compound & space group & case & lab value & theory & remark & result \\
\hline
monoclinic C$_{14}$H$_{10}$N$_2$ & #14 & at 1 gigapascals & C14H10N2 (P21/c) at ambient pressure: volume 9.51 Å³/atom (296 K, diffraction) & PBEsol+D3 & - & mean atomic volume 8 Å³ per atom \\
orthorhombic Zr$_5$C$_4$O & #71 & - & - & SevenNet-0 (machine-learned potential) & - & lowest zone-centre optic mode frequency (negative when imaginary) -124.0 cm⁻¹ \\
Sc2TiN3 & Cmmm & - & - & TM & doubtful: it includes the strain energy of another functional's geometry & E − E(I4/mmm ordering) 4.915 meV atom⁻¹ \\
rhombohedral Sn$_4$HgSe$_2$Te$_3$ & #160 & - & - & r2SCAN meta-GGA & - & density of electronic states g(E) within roughly 0.2 eV on either side of the Fermi level 0.134 states/eV per atom \\
orthorhombic tungstic oxide & #60 & +3.6% [001] uniaxial strain & unstrained WO3 (P21/c): electron mass 0.9 m_e (298 K, approximate value) & TASK & doubtful & conduction-band effective mass 0.43 mₑ \\
monoclinic C$_{26}$H$_{16}$O$_2$ & #14 & - & - & rVV10 & doubtful: the cell isn't fully relaxed & calculated energy gap 1.8 eV \\
C14H16N2O6 & P-1 & at 2 GPa & C14H16N2O6 (P-1) at ambient pressure: volume 9.51 Å³/atom (298 K, diffraction) & r2SCAN+D3(BJ) & - & mean atomic volume 8 Å³ per atom \\
orthorhombic TiTaCr & #74 & - & - & r2SCAN meta-GGA & - & formation energy 0.1 eV atom⁻¹ \\
tetragonal Pd$_5$SnTe$_2$ & #139 & ε$_{biax}$ = +1% in the (001) plane & - & rev-vdW-DF2 & - & density of electronic states g(E) within roughly 0.2 eV on either side of the Fermi level 0.414 states/eV per atom; energy relative to the unstrained structure 1.557 meV atom⁻¹; average in-plane stress (tensile positive) 1.140 GPa \\
ZrSnS$_2$Se$_2$ & - & sheet, -1% in-plane biaxial strain & - & r2SCAN meta-GGA & doubtful & ionization potential 6.4 eV \\
orthorhombic Sc$_2$Se$_3$ (scandium sesquiselenide) & #70 & ε$_{biax}$ = -1% in the (001) plane & unstrained Sc2Se3 (Fddd): band gap 2.13 eV & SG4 & - & calculated E$_g$ (direct) 0.243 eV \\
tetragonal K$_2$ZrPoO$_6$ & #123 & P4/mmm configuration, 33% heteroatomic pairs & - & r2SCAN meta-GGA & - & density of electronic states g(E) within roughly 0.4 eV on either side of the Fermi level 0.301 states/eV per atom; E − E(Fm$\bar{3}$m ordering) 76.06 meV atom⁻¹ \\
CuAgP2N4 & I-4 & - & - & AM05 & - & calculated energy gap 1.8 eV \\
trigonal Co$_6$PtNi$_2$ & #164 & - & - & HISS & doubtful & mean atomic volume 13 Å³ per atom \\
monoclinic CsCrSb$_2$S$_7$ & #5 & ferromagnetic alignment & - & DFT (PBEsol) & - & net magnetization 0.3 μB per atom \\
orthorhombic Cs$_4$AuH$_3$ & #69 & Fmm2-ordered & - & PBEsol+D3 & doubtful: it includes the strain energy of another functional's geometry & E − E(Pmmm ordering) -0.060 meV atom⁻¹ \\